Simulation summary

crystal	space group	measured	functional	remark	result
CaNiScO4	No. 14	-	r²SCAN+U	-	highest magnetic moment on any atom 1.16 μ_B; magnetization 0.15 T; ferromagnetic stabilization energy relative to the lowest competing magnetic order 3 meV per magnetic atom
SrCa2In2N4	No. 11	-	r²SCAN	-	highest magnetic moment on any atom 0.25 μ_B; magnetization 0.00 T; spin polarization ratio at the Fermi energy (absolute value) 0.00 %; ferromagnetic stabilization energy relative to the lowest competing magnetic order -41 meV per magnetic atom
NiFe2SiO6	No. 2	-	r²SCAN+U	-	highest magnetic moment on any atom 3.92 μ_B; ferromagnetic stabilization energy relative to the lowest competing magnetic order -142 meV per magnetic atom
Ta3Ni2Ga	No. 12	-	r²SCAN	the magnetic order is undecided	highest magnetic moment on any atom 0.47 μ_B; magnetization 0.05 T; spin polarization ratio at the Fermi energy (absolute value) 3 %; ferromagnetic stabilization energy relative to the lowest competing magnetic order 0.0 meV per magnetic atom
Cs2Ni3Te4	Ibam	-	r²SCAN+rVV10	-	highest magnetic moment on any atom 0.65 μ_B; magnetization 0.02 T; spin polarization ratio at the Fermi energy (absolute value) 34 %; ferromagnetic stabilization energy relative to the lowest competing magnetic order -12 meV per magnetic atom
Na4MnO4	No. 114	-	r²SCAN+U	-	highest magnetic moment on any atom 2.43 μ_B; magnetization 0.00 T; ferromagnetic stabilization energy relative to the lowest competing magnetic order -2 meV per magnetic atom
CaTiSe2	No. 12	-	r²SCAN	the magnetic order is undecided	highest magnetic moment on any atom 1.47 μ_B; magnetization 0.02 T; spin polarization ratio at the Fermi energy (absolute value) 5 %; ferromagnetic stabilization energy relative to the lowest competing magnetic order -47 meV per magnetic atom
GaTiO3	No. 63	-	r²SCAN+U	-	highest magnetic moment on any atom 0.74 μ_B; magnetization 0.00 T
Co2B	I4/mcm	ordered moment = 0.764 μB (for Co, saturation magnetization)	r²SCAN	-	highest magnetic moment on any atom 1.43 μ_B; spin polarization ratio at the Fermi energy (absolute value) 46 %; ferromagnetic stabilization energy relative to the lowest competing magnetic order 46 meV per magnetic atom
RuWO5	No. 9	-	r²SCAN+rVV10	-	highest magnetic moment on any atom 0.95 μ_B; magnetization 0.00 T; spin polarization ratio at the Fermi energy (absolute value) 0.00 %
RuIrO5	No. 4	-	r²SCAN+rVV10	-	highest magnetic moment on any atom 0.56 μ_B; magnetization 0.00 T; spin polarization ratio at the Fermi energy (absolute value) 0.00 %; ferromagnetic stabilization energy relative to the lowest competing magnetic order -18 meV per magnetic atom
Ir2VO7	C2/c	-	r²SCAN+rVV10	-	highest magnetic moment on any atom 0.84 μ_B; magnetization 0.12 T; spin polarization ratio at the Fermi energy (absolute value) 18 %; ferromagnetic stabilization energy relative to the lowest competing magnetic order 14 meV per magnetic atom
CoPdSb2	P-3m1	-	r²SCAN+rVV10	-	highest magnetic moment on any atom 0.52 μ_B; magnetization 0.00 T; spin polarization ratio at the Fermi energy (absolute value) 0.00 %; ferromagnetic stabilization energy relative to the lowest competing magnetic order -8 meV per magnetic atom
TiMn3C	No. 129	-	r²SCAN	-	highest magnetic moment on any atom 3.46 μ_B; magnetization 0.00 T; spin polarization ratio at the Fermi energy (absolute value) 0.00 %
Co4RhPt	No. 5	-	r²SCAN	-	highest magnetic moment on any atom 2.08 μ_B; magnetization 1.43 T; spin polarization ratio at the Fermi energy (absolute value) 66 %; ferromagnetic stabilization energy relative to the lowest competing magnetic order 156 meV per magnetic atom
filled skutterudite KFe4Sb12	-	-	r²SCAN	-	highest magnetic moment on any atom 1.67 μ_B; magnetization 0.00 T; spin polarization ratio at the Fermi energy (absolute value) 0.00 %; ferromagnetic stabilization energy relative to the lowest competing magnetic order -53 meV per magnetic atom
BiTi2O6	No. 189	-	r²SCAN+rVV10	-	highest magnetic moment on any atom 0.15 μ_B; magnetization 0.09 T; spin polarization ratio at the Fermi energy (absolute value) 82 %; ferromagnetic stabilization energy relative to the lowest competing magnetic order 8 meV per magnetic atom
CaNi5	P6/mmm	-	r²SCAN	-	highest magnetic moment on any atom 0.62 μ_B; magnetization 0.38 T; spin polarization ratio at the Fermi energy (absolute value) 69 %; ferromagnetic stabilization energy relative to the lowest competing magnetic order 30 meV per magnetic atom
high-temperature Na2Ti3Cl8	-	-	r²SCANh	-	highest magnetic moment on any atom 1.55 μ_B; magnetization 0.07 T
MoNi4P	No. 12	-	r²SCAN	-	highest magnetic moment on any atom 0.64 μ_B; magnetization 0.00 T; spin polarization ratio at the Fermi energy (absolute value) 0.00 %; ferromagnetic stabilization energy relative to the lowest competing magnetic order -14 meV per magnetic atom
Sc3TiPd4Sb4	No. 215	-	r²SCAN+rVV10	the magnetic order is undecided	highest magnetic moment on any atom 0.75 μ_B; magnetization 0.00 T; spin polarization ratio at the Fermi energy (absolute value) 0.00 %; ferromagnetic stabilization energy relative to the lowest competing magnetic order -2 meV per magnetic atom
CuMg4V2O10	No. 12	-	HSE	-	highest magnetic moment on any atom 0.72 μ_B; magnetization 0.00 T; ferromagnetic stabilization energy relative to the lowest competing magnetic order -63 meV per magnetic atom
Co7Pd2B	No. 63	-	r²SCAN	-	highest magnetic moment on any atom 2.06 μ_B; magnetization 1.36 T; spin polarization ratio at the Fermi energy (absolute value) 39 %; ferromagnetic stabilization energy relative to the lowest competing magnetic order 36 meV per magnetic atom
ZrV2O4	No. 91	-	r²SCAN+U	-	highest magnetic moment on any atom 2.07 μ_B; magnetization 0.00 T; ferromagnetic stabilization energy relative to the lowest competing magnetic order -252 meV per magnetic atom